DFT results

* tetragonal strontium tungsten oxide, ε = +3.6% along [001], all other strain components zero: optB88-vdW calculated E$_{gap}$ 4.45 eV
* SmCr2Fe4Sb6 (Cmcm): PBE atomic volume 18.4 Å³/atom
* rhombohedral Ga$_2$InP$_3$ (R3), 1.5 GPa: PBE atomic volume 22.2 Å³/atom
* wurtzite GaN (P63mc), on the lattice of AlN: PBE C33 450.5 GPa, C44 90.76 GPa, ν (Hill average) 0.323, v$_L$ (polycrystal) 7.822 km s⁻¹, aggregate shear-wave velocity V$_S$ 4.002 km s⁻¹, θ$_D$^el 607.1 K; vs measured: unstrained GaN (P63mc): longitudinal speed of sound 7.8 km/s (from the single-crystal elastic constants), transverse speed of sound 4.444 km/s (single crystal, average of measured single-crystal elastic constants), Debye temperature 600 K (298 K); unstrained GaN (wurtzite, P63mc): C33 398 GPa (single crystal, bulk), C44 105 GPa (single crystal, bulk), Poisson's ratio 0.23
* cotunnite (plumbous chloride) (Pnma), +1.2% (010) biaxial strain: PBEsol calculated E$_{gap}$ 3.76 eV; vs measured: unstrained PbCl2 (orthorhombic, Pnma): band gap 4.86 eV (5 K, from n=1 and n=2 excitons, assumed hydrogenic, exciton series)
* orthorhombic MnS$_2$ (manganese disulphide) (Pnma), -0.8% (001) biaxial strain: PBEsol DOS within ~0.4 eV of E$_F$ 0.486 states/eV per atom, largest local magnetic moment (spin contribution) 2.041 μB, strain energy E$_s$ 0.988 meV/atom, mean in-plane stress σ$_∥$ (positive = tensile) -1.251 GPa; vs measured: unstrained MnS2 (pyrite, Pa-3): ordered moment 5 μB (for Mn)
* h-BN-type magnesium monoxide, +2.25% axial strain in the [0001] direction: PBE cell parameter a 3.498 Å, c-axis lattice parameter 4.326 Å, ρ$_{calc}$ 2.921 g/cm^3, average nearest-neighbor distance 2.019 Å, shortest Mg–neighbor distance in the first coordination shell 2.019 Å, first-shell Mg bond distance (max.) 2.163 Å; vs measured: unstrained MgO (periclase, Fm-3m): density 3.6 g/cm³ (specific gravity)
* nevskite (BiSe) (P-3m1), -1.5% biaxial strain in the (0001) plane: PBE+D3(BJ) cell parameter a 4.158 Å, c-axis lattice parameter 23.07 Å, ρ$_{calc}$ 8.306 g/cm^3, average nearest-neighbor distance 2.924 Å, shortest Se–neighbor distance in the first coordination shell 2.859 Å, first-shell Se bond distance (max.) 3.079 Å; vs measured: unstrained BiSe (P-3m1): a = 5.99 Å (298 K); unstrained BiSe (nevskite, P-3m1): density 8.31 g/cm³ (from X-ray cell)
* Ta3VS10 (P4mm): vdW-DF-cx calculated E$_{gap}$ 0.00 eV
* monoclinic PdPtSi$_2$ (P2$_1$/m), -2% (010) biaxial strain: PBEsol atomic volume 14.5 Å³/atom
* trigonal Al$_2$CaSi$_2$ (P$\bar{3}$m1), ε$_{biax}$ = +3% in the (0001) plane, all other strains zero: SevenNet-0 (machine-learned potential) strain energy E$_s$ 14.37 meV/atom, mean in-plane stress σ$_∥$ (positive = tensile) 3.408 GPa
* orthorhombic ordered Mg$_{0.5}$Zn$_{0.5}$O (Pmn2$_1$): PBE hole effective mass (harmonic mean over directions) 0.853 m_0